Computed values

* CdZnAsBr7 (P6_3mc): HSE06 hybrid DFT theoretical VBM–CBM gap 1.93 eV
* KCu3S2 (P-3m1): HSE06 hybrid DFT theoretical VBM–CBM gap 2.23 eV; vs experiment: KCu3S2 (C2/m): band gap = 1.46 eV (powder, UV-vis absorption)
* Hf2I3Br3 (Pmmn): r2SCAN+D4 theoretical VBM–CBM gap 0.23 eV
* NbBr4 (C2/m): HSE06+D3 theoretical VBM–CBM gap 1.75 eV